DFT results

| Compound | Symmetry | System | Method | Remark | Result | measured |
|---|---|---|---|---|---|---|
| TaVP2 | P4/mmm | - | PET-OMat-S (machine-learned potential) | not the ground state | elastic modulus C44 31.39 GPa; Poisson's ratio ν_H in the Hill approximation 0.345 | - |
| 4H-SiC | - | +2.25% biaxial (0001) strain at constant perpendicular cell length | non-SCC DFTB (tight binding) | - | strain energy per atom 15.48 meV atom⁻¹; average in-plane stress (tensile positive) 9.322 GPa | - |
| MnZn4 | Im-3m | - | WC | not the ground state | largest local magnetic moment (spin contribution) 2.779 μB | - |
| In2HfSiO7 | Cm | - | DFT-PBEsol | - | ⟨d⟩ from the Hf site to its 4 NNs 1.960 angstrom | - |
| YTaO4 | P2_1/c | - | GW (G₀W₀@PBE) | - | computed direct gap E_g,dir 4.161 eV | YTaO4 (C2/c): band gap 5.0 eV (transmittance) |
| ScAlO3 | R32 | +0.75% biaxial strain in the (10-10) plane | DFT (LDA) | - | atomic volume 9.9 Å³ per atom | unstrained ScAlO3 (Pnma): volume 9.30 Å³/atom (293 K, diffraction) |
| Mg2SSe | P-4m2 | (001)-plane biaxial strain: -1% | DFT-PBEsol | - | lattice constant a 4.058 angstrom; length of lattice vector c 5.867 angstrom; D_calc 2.744 g/cm3; mean nearest-neighbour (NN) spacing 2.482 angstrom; minimum distance from Se to its nearest neighbors 2.548 angstrom; distance from Se to its farthest first-shell neighbor 2.548 angstrom | - |
| IrPtCu | P3m1 | - | PET-OMat-S (machine-learned potential) | - | atomic volume 14.1 Å³ per atom | - |
| TiMnGa2 | Cmmm | - | PET-OMat-S (machine-learned potential) | - | enthalpy of formation -0.31 eV per atom | - |
| HfZr2NbO8 | P-4m2 | (001)-plane biaxial strain: -0.75% | PET-OMAD-S (machine-learned potential) | - | strain energy per atom 2.273 meV atom⁻¹; average in-plane stress (tensile positive) -4.500 GPa | - |
| LuS | P6_3/mmc | - | DFT-PBEsol | - | D_calc 8.972 g/cm3; mean nearest-neighbour (NN) spacing 2.686 angstrom; lattice constant a 3.624 angstrom; length of lattice vector c 6.736 angstrom; minimum distance from Lu to any other atom 2.686 angstrom | - |
| cubic Si3N4 | - | - | revPBE | - | computed VBM–CBM gap 3.30 eV | band gap 4.8 eV (cubic spinel, powder, soft X-ray absorption and emission spectroscopy) |
| Co4Pd | Immm | - | DFT-PBE | - | atomic volume 11.9 Å³ per atom | - |
| simple cubic Sn | - | relaxed from R-3m | MS2 | doubtful: it includes the strain energy of another functional's geometry | relative energy E_rel (reference: Pm-3m structure) -17.66 meV atom⁻¹ | - |
| Ga2AlAs3 | Imm2 | - | DFT-PBEsol | without LO-TO splitting | highest-frequency Γ mode without LO–TO splitting 356 cm^-1 | - |
| WMoO4 | P-6m2 | +1% uniaxial strain along [1-100], other dimensions held | DFT (LDA) | - | minimum optical phonon frequency ω_min at the Γ point (imaginary modes negative) 24.54 cm^-1 | - |